First-principles data

Rb2LiVS4 (Fddd) by r2SCAN meta-GGA => clamped-ion permittivity ε∞ computed with the r2SCAN functional 3.76
WSe2 (tungsten selenide) (P-6m2) by r²SCAN+rVV10 => cell volume per atom 22.6 Å^3/atom [expt.: WSe2 (P63/mmc): volume = 20.26 Å³/atom (diffraction)]
VF4 (Cmce) by r²SCAN+U+rVV10 fit to orders => spin-wave bandwidth from exchange constants fitted to magnetic orderings 24 meV, Curie-Weiss temperature from energy mapping -46 K, spin-wave velocity vsw from exchange constants fitted to different magnetic orders 9.8 km s⁻¹
CaGeSe2 (Pm) by r²SCAN+rVV10 => cell volume per atom 25.1 Å^3/atom
BeB2F8 (I-42d) by r2SCAN meta-GGA => cell volume per atom 15.0 Å^3/atom
B5PSe2S2 (P3m1) by r²SCAN+rVV10 => crystal density 3.57 g cm⁻³, energy above the lowest-energy combination of other phases 49 meV/atom
BeBrF (Cmc21) by HSE06 hybrid DFT => calculated band-gap energy 6.81 eV
Li3Fe2PdF12 (lithium iron palladium fluoride) (I41md) by a study of an altermagnet's splitting in HSE06 (with r²SCAN+U's k-mesh correction) (remark: from a coarse k-mesh) => HSE06 mean altermagnetic band splitting 0.245 eV
MnHfO3 (manganese hafnium oxide) (R-3c) by r²SCAN+U => cell volume per atom 12.2 Å^3/atom
Rb2PtS2 (Immm) by DFT (PBE) => cell volume per atom 27.2 Å^3/atom [expt.: volume = 26.33 Å³/atom (diffraction)]
Y-Cu-Al compound YCuAl2 (R-3m) by r2SCAN meta-GGA => crystal density 4.79 g cm⁻³, energy above the lowest-energy combination of other phases 14 meV/atom, atomization energy per atom 4.30 eV/atom, DOS(EF) 0.53 per eV per atom
Ti-Nb compound TiNb (Pm-3m) by DFT (PBE) => crystal density 6.70 g cm⁻³, energy above the lowest-energy combination of other phases 81 meV/atom, atomization energy per atom 6.05 eV/atom, DOS(EF) 2.16 per eV per atom